At the PBEsol level, LaYRuPd (F-43m) shows an elastic constant C44 of 21.57 GPa, an isotropically averaged Drude plasma energy of 3.438 eV, a bulk resistivity × MFP, directional mean of 16.35 10⁻¹⁶ Ω m², a ν_VRH of 0.394, an aggregate compressional wave velocity VP of 3.933 km s⁻¹ and a polycrystalline transverse sound velocity of 1.644 km s⁻¹.
At the r2SCAN level, MnFe2Sn3 (Cmmm) shows a mean atomic volume of 19 Å³ per atom.
At the PBEsol level, LaIr2Zn2 (I4/mmm) shows a N(E) within ~0.2 eV of EF of 0.447 states/eV per atom, an isotropically averaged Drude plasma energy of 4.068 eV, an in-plane Drude plasma frequency of 3.987 eV, a c-axis Drude plasma frequency of 4.224 eV, a bulk resistivity × MFP, directional mean of 15.83 10⁻¹⁶ Ω m² and an in-plane ρλ product of 16.34 10⁻¹⁶ Ω m².
At the r2SCAN level, Al3BP4 (P-4m2) shows a mean atomic volume of 18 Å³ per atom.
According to PET-MAD-S 1.6 (machine-learned potential), SnGe7C4 (P3m1) has a formation enthalpy of 0.6 eV per atom.
According to PET-OMat-S (machine-learned potential), ordered SrBr0.75Cl0.25I (P1) (remark: doubtful: it includes the strain energy of another functional's geometry) has an alloy formation enthalpy from the C2/m parent compounds SrBrI and SrClI of 3.467 meV per atom.
According to PBEsol, dimolybdenum trioxide (R-3c) (uniaxial [11-20] strain of +1%) has a mean atomic volume of 10 Å³ per atom.
In the lab, unstrained TiO2 (phase not stated) shows a band gap of 3.0 eV (298 K). At the HSE06 level, titanium(IV) oxide (Pna2_1) (uniaxial [010] strain of -1%) shows a theoretical band gap Eg of 5.0 eV.
At the PET-MAD-S 1.6+D3(BJ) (machine-learned potential) level, SrCa2NP (P4/mmm) shows a mean atomic volume of 22 Å³ per atom.
At the HSE06 level, PbSi2CGe2 (P3m1) (biaxial ε∥ = +1%, (11-20) plane) shows a mean atomic volume of 21 Å³ per atom.
According to r2SCAN, AgNaCdSiS4 (I-4) has a theoretical band gap Eg of 1.9 eV.
At the HSE06 level, La2Mn2O3Te2 (I4/mmm) (biaxial ε∥ = -0.8%, (100) plane) shows a magnetization M of 0.0 μ_B/atom.
At the GAM level, ordered Rb0.5Na0.5InSi (P4mm) (at the lattice parameters of KNaIn2Si2) shows a N(E) within ~0.2 eV of EF of 0.161 states/eV per atom.
When unstrained OsB2 (Pmmn) is measured, the volume is 9.18 Å³/atom (diffraction). At the TPSS level, orthorhombic osmium diboride (biaxial ε∥ = +1%, (001) plane) shows a mean atomic volume of 9 Å³ per atom.
At the r2SCAN level, MoRu4Co (R3) (biaxial ε∥ = +1.6%, (0001) plane) shows a length of lattice vector a of 4.735 Å, a cell length c of 12.59 Å, a mass density of 11.39 g/cm3, a ⟨dNN⟩ of 2.601 Å, a shortest Co–X distance (X in the first shell) of 2.595 Å and a distance from Co to its farthest first-shell neighbor of 2.734 Å.
According to HSE06, BaMg4Ga2Si (P4/mmm) has a theoretical band gap Eg of 0.0 eV.